First-principles data

Measurements on Bi2O3 (P-421c) find a volume of 16.88 Å³/atom (diffraction). Measurements on Bi2O3 (monoclinic, P21/c) find a formation enthalpy of -574 kJ/mol (298 K).
Task: estimate the PBEsol result for HPC-bismuth trioxide (compare: structure).
Answer: GGA-PBEsol atomic volume 14.92 Å³ per atom and PBEsol formation enthalpy ΔHf at 0 K -1.215 eV per atom

Task: estimate the r2SCAN result for tantalum bismuth antimonide (Ta₆BiSb) (#200).
Answer: computed bandgap 0.00 eV

Task: estimate the r2SCAN result for cobalt manganese oxide (CoMnO₃) (#148).
Answer: cell volume per atom 9.5 Å³ per atom

Q: What does r2SCAN+rVV10 give for In₉C₂₀F₁₅ (#1) (non-spin-polarized)?
A: The density ρ is 4.17 g/cm³, the energy of cohesion is 5.61 eV per atom and the density of states at the Fermi energy is 0.013 per eV per atom.

Q: What does r2SCAN+rVV10 give for SnWO3 (P-1)?
A: The cell volume per atom is 15.3 Å³ per atom.

Task: estimate the r2SCAN result for aluminum iridium oxide (Al₂IrO₅) (#63).
Answer: computed bandgap 0.33 eV

When WB (I41/amd) is measured, the density is 15.2 g/cm³ (298 K) and the cohesive energy is 7.73 eV per atom (tetragonal, atomization energy from thermochemical data at 298 K).
Q: What does r2SCAN give for alpha-WB (I41/amd)?
A: The density ρ is 15.63 g/cm³, the energy of cohesion is 7.46 eV per atom and the density of states at the Fermi energy is 0.28 per eV per atom.

Task: estimate the HSE06 result for cobalt manganese sulfide (CoMnS₂) (#160).
Answer: computed direct band gap 2.67 eV

Q: What does r2SCAN+U give for zirconium vanadium oxide (ZrV₂O₆) (#62)?
A: The E_f is -2.91 eV per atom.

Task: estimate the r2SCAN+rVV10 result for GeIr2O7 (C2/c).
Answer: cell volume per atom 10.1 Å³ per atom

Task: estimate the r2SCAN result for the (110) surface plane of Ti₂VAl intermetallic (#63).
Answer: work function 4.13 eV

Q: What does r2SCAN give for the (100) surface plane of zirconium tantalum gallium silicide (Zr₃Ta₂Ga₂Si) (#63)?
A: The surface energy σ is 2.29 J/m^2.

Experiment gives In0.25Ga0.75Sb (alloy, F-43m) a band gap of 0.5 eV (polycrystal, 300 K, electrical and optical).
Q: What does r2SCAN+rVV10 give for ordered In₀.₂₅Ga₀.₇₅Sb (#5)?
A: The computed bandgap is 0.37 eV.

Task: estimate the r2SCAN+rVV10 result for GaHfSbO6 (Pca21).
Answer: cell volume per atom 10.8 Å³ per atom

Task: estimate the PBEsol result for V₉InSn₂ intermetallic (#165).
Answer: incompressibility 172 GPa

Task: estimate the r2SCAN result for the (132) surface of MnCo5Al6 (Cmmm).
Answer: work function 4.72 eV